Simulation summary

Within GW (G0W0@HSE06), HgBr [I4/mmm] is found to have a calculated lowest direct band-gap energy E_dir of 4.420 eV. Experimentally, PbI2 (P-3m1) has a volume of 41.79 Å³/atom (diffraction). 2H-PbI2 was studied in r²SCAN+rVV10, where its V/N equals 42.6 Å3/atom. Within MACE-MPA-0+D3(BJ) (machine-learned potential), the magnesium zinc oxide Mg4Zn3O7 [R-3m, rhombohedral] (-2% biaxial strain in the (0001) plane) is found to have a V/N of 9.3 Å3/atom. intermetallic ScNb2In3 [Cmmm, orthorhombic] was studied in PBEsol+DMFT, where its largest paramagnetic-state d-shell local moment at long times equals 0.105 Bohr magnetons, its largest equal-time local magnetic moment of any d shell equals 1.744 Bohr magnetons and its mass enhancement factor equals 1.090. C20H8S2 [P21/c] (at 4.5 GPa) was studied in rVV10 (remark: without LO-TO splitting), where its ω_max(Γ) equals 3195 cm-1. Within r²SCAN+D3(BJ), Zr4Se5S3 [Pm] is found to have an isotropic shear modulus μ (Hill approximation) of 19.75 GPa, a VRH-averaged elastic modulus E of 49.66 GPa and an isotropic Poisson ratio (VRH) of 0.258. Within MACE-MPA-0 (machine-learned potential), In5BP5Sb [Pmm2, orthorhombic] is found to have a heat of formation of -0.01 eV/atom. the lanthanum nitride La2N3 [P-3m1, trigonal] was studied in DFT-PBEsol, where its V/N equals 16.6 Å3/atom. Within SG4, MoIr2Co [Cmcm] is found to have a V/N of 13.3 Å3/atom. Within SevenNet-0 (machine-learned potential), intermetallic Li3MgW2Pd18 [I4mm, tetragonal] is found to have a V/N of 15.2 Å3/atom. Ti3VMoC5 [Cm] was studied in DFT (r2SCAN), where its D(E) averaged from about 0.2 eV below to about 0.2 eV above E_F equals 0.311 states/eV per atom. Ti2AgLi3Cs4Te8 [C2, monoclinic] (+2% biaxial strain in the (001) plane, other dimensions held) was studied in DFT (r2SCAN), where its harmonic mean of the directional hole effective masses equals 0.944 m₀, its ΔE vs. the undeformed cell equals 3.044 meV/atom and its average in-plane stress (tensile positive) equals 0.677 GPa. As measured, unstrained PtCo (P4/mmm) has a volume of 13.34 Å³/atom (diffraction). Within DFT (r2SCAN), fct PtCo (-2.25% biaxial strain in the (001) plane) is found to have a V/N of 13.0 Å3/atom. Within r²SCAN+rVV10, the tungsten tantalum selenide WTaSe4 [Cmm2, orthorhombic] is found to have a V/N of 21.7 Å3/atom. Within HSE06@PBE, a nanosheet of As4S3Te3 (-3% biaxial strain in its plane) is found to have a calculated lowest direct band-gap energy E_dir of 1.368 eV. Within PET-OMat-S (machine-learned potential), the magnesium manganese arsenide Mg6MnAs2 [P-62m, hexagonal] is found to have a bulk modulus B of 57 GPa.